Simulation summary

HSE06 hybrid DFT predicts that CuGaLa<sub>2</sub>O<sub>6</sub> (P2<sub>1</sub>/c) has a calculated direct gap E<sub>g</sub>^dir of 2.41 eV and a calculated band gap including spin-orbit coupling of 2.15 eV.
As measured, BaF2 (Fm-3m) has a smallest direct gap of 11.0 eV (far-UV reflectance) and a band gap of 10.6 eV (probably a direct gap, at 298 K, by two-photon absorption). HSE06 hybrid DFT gives BaF2 (P-62m) a calculated direct gap E<sub>g</sub>^dir of 8.42 eV and a calculated band gap including spin-orbit coupling of 8.36 eV.
HSE06 hybrid DFT gives LaLuS<sub>3</sub> (Pnma) a calculated direct gap E<sub>g</sub>^dir of 3.41 eV and a calculated band gap including spin-orbit coupling of 3.31 eV.
HSE06 hybrid DFT predicts that Al<sub>5</sub>GaIn<sub>5</sub>S<sub>17</sub>ScTe (P1) has a calculated direct gap E<sub>g</sub>^dir of 2.99 eV, a calculated band gap including spin-orbit coupling of 2.85 eV, a crystallographic density D<sub>x</sub> of 3.36 g cm⁻³ and an E<sub>compound</sub> − E<sub>competing</sub> phases of 26 meV atom⁻¹.
In the lab, Ba0.5Sr0.5TiO3 (alloy, Pm-3m) shows an optical gap of 3.05 eV (film, spin-coated at 5500 rpm on Si(100), annealed 850 C, reflectance Tauc plot). In the lab, BaO6SrTi2 (alloy, Pm-3m) shows a smallest direct gap of 3.96 eV (film, optical transmittance). HSE06 hybrid DFT predicts that BaO<sub>6</sub>SrTi<sub>2</sub> (R3m) has a calculated direct gap E<sub>g</sub>^dir of 3.73 eV and a calculated band gap including spin-orbit coupling of 3.72 eV.
HSE06+D3 predicts that BrCd<sub>5</sub>ClH<sub>2</sub>S<sub>5</sub> (Cm) has a calculated direct gap E<sub>g</sub>^dir of 2.65 eV, a calculated band gap including spin-orbit coupling of 2.64 eV, a crystallographic density D<sub>x</sub> of 4.25 g cm⁻³ and an E<sub>compound</sub> − E<sub>competing</sub> phases of 28 meV atom⁻¹.
HSE06 hybrid DFT gives BeLiN<sub>4</sub>PSn (I-4) a calculated direct gap E<sub>g</sub>^dir of 4.67 eV.
HSE06 hybrid DFT predicts that Al<sub>4</sub>Ni<sub>3</sub>O<sub>12</sub>Y (Im-3) has a calculated direct gap E<sub>g</sub>^dir of 3.31 eV.
HSE06 hybrid DFT gives BiInO<sub>3</sub> (I4/m) a calculated direct gap E<sub>g</sub>^dir of 3.64 eV.
HSE06 hybrid DFT gives AgHfSbSe<sub>4</sub> (P4<sub>1</sub>22) a calculated direct gap E<sub>g</sub>^dir of 1.62 eV, a calculated band gap including spin-orbit coupling of 1.47 eV, a crystallographic density D<sub>x</sub> of 6.41 g cm⁻³ and an E<sub>compound</sub> − E<sub>competing</sub> phases of 9 meV atom⁻¹.
HSE06 hybrid DFT gives Mg2GeSiP4 (I-4) a calculated direct gap E<sub>g</sub>^dir of 2.07 eV and a calculated band gap including spin-orbit coupling of 2.06 eV.
HSE06 hybrid DFT gives AlO<sub>3</sub>Sm perovskite (remark: 4f levels left out) a calculated direct gap E<sub>g</sub>^dir of 6.37 eV.